Simulation summary

We ran linear response in r2SCAN on LiAl2 in P63/mmc and found that its EPC constant λ is 0.45.

We ran linear response in r2SCAN on Zr2Nb3MoB12 in P6/mmm (spin-orbit: if heavy) and found that its EPC constant λ is 0.83.

When Nb19Ge5 in Pmmm (spin-orbit: if heavy) is calculated with linear response in r2SCAN, the EPC constant λ is 1.43.

We ran linear response in r2SCAN on Mg6B2N in P-6m2 (spin-orbit: if heavy) and found that its EPC constant λ is 0.57.

When the titanium niobium oxide TiNb4O5 in P4/mmm, #123 is calculated with linear response in PBEsol, the EPC constant λ is 0.40.

When the vanadium molybdenum silicide V2MoSi in P42/mmc, #131 (spin-orbit: if heavy) is calculated with linear response in r2SCAN, the EPC constant λ is 0.41.

When the lithium copper silicide Li2CuSi in F-43m, #216 (spin-orbit: if heavy) is calculated with linear response in r2SCAN, the EPC constant λ is 0.33.

When the scandium rhodium boride Sc2Rh6B in Fm-3m, #225 is calculated with linear response in r2SCAN, the EPC constant λ is 0.28.

We ran linear response in r2SCAN on the lithium molybdenum nitride LiMo3N4 in R3m, #160 and found that its EPC constant λ is 0.62.

We ran linear response in r2SCAN on the titanium gallium nitride Ti2GaN in P63/mmc, #194 (spin-orbit: if heavy) and found that its EPC constant λ is 0.30.

When Ru2B3 in P63/mmc (spin-orbit: if heavy) is calculated with linear response in r2SCAN, the EPC constant λ is 0.13.

We ran linear response in PBEsol on ordered Ba0.75Sr0.25Si2 in P-3m1, #164 and found that its EPC constant λ is 0.34.

When ScCoB2 in Cmcm (spin-orbit: if heavy) is calculated with linear response in r2SCAN, the EPC constant λ is 0.32.

We ran linear response in r2SCAN on LiSi3B2 in Cm, #8 (spin-orbit: if heavy) and found that its EPC constant λ is 0.75.

When the Ca-Rh-In compound Ca2Rh3In in P63/mmc, #194 (spin-orbit: if heavy) is calculated with linear response in r2SCAN, the EPC constant λ is 0.39.

When BaLa2Sc2Ru2As2O5 in I4/mmm, #139 is calculated with linear response in r2SCAN, the EPC constant λ is 0.75.

We ran linear response in r2SCAN on ScAsS in P3m1, #156 (spin-orbit: if heavy) and found that its EPC constant λ is 0.45.

We ran linear response in r2SCAN on Sc4O3N in R-3m, #166 and found that its EPC constant λ is 0.70.

When Ti8CN7 in Fm-3m is calculated with linear response in r2SCAN, the EPC constant λ is 0.62.

When the hafnium titanium niobium nitride Hf2Ti3NbN6 in C2/m, #12 is calculated with linear response in PBEsol, the EPC constant λ is 0.94.

We ran linear response in r2SCAN on the yttrium zirconium beryllium boride Y2ZrBeB5 in P-6m2, #187 (spin-orbit: if heavy) and found that its EPC constant λ is 0.52.

When the zirconium tantalum nitride Zr7TaN8 in Fm-3m, #225 is calculated with linear response in PBEsol, the EPC constant λ is 0.81.

When TmGaAl in P-6m2 is calculated with linear response in r2SCAN, the EPC constant λ is 0.42.

When Ir9Si5 in P-3m1 is calculated with linear response in r2SCAN, the EPC constant λ is 0.53.

When the hafnium beryllium carbide Hf3Be4C5 in R-3m, #166 is calculated with linear response in r2SCAN, the EPC constant λ is 0.20.

We ran linear response in PBEsol on HfNb6Mo5 in P3m1 and found that its EPC constant λ is 0.50.

We ran linear response in r2SCAN on the sodium scandium oxide NaSc2O3 in P-3m1, #164 (spin-orbit: if heavy) and found that its EPC constant λ is 0.88.

We ran linear response in r2SCAN on Ti3NbMo2C6 in C2/m and found that its EPC constant λ is 0.87.

We ran linear response in r2SCAN on Nb4As3N in P63/mmc, #194 (spin-orbit: if heavy) and found that its EPC constant λ is 0.47.

When Y3CO in Fddd, #70 (spin-orbit: if heavy) is calculated with linear response in r2SCAN, the EPC constant λ is 0.33.

We ran linear response in r2SCAN on Li3BO in R-3m, #166 (spin-orbit: if heavy) and found that its EPC constant λ is 0.58.

As measured, NbB2 (P6/mmm) has an electron–phonon coupling constant of 0.36 (polycrystal, by McMillan's formula, McMillan formula from calorimetric Tc and Debye temperature). We ran linear response in PBEsol on the niobium boride NbB2 in I41/amd, #141 and found that its EPC constant λ is 0.62.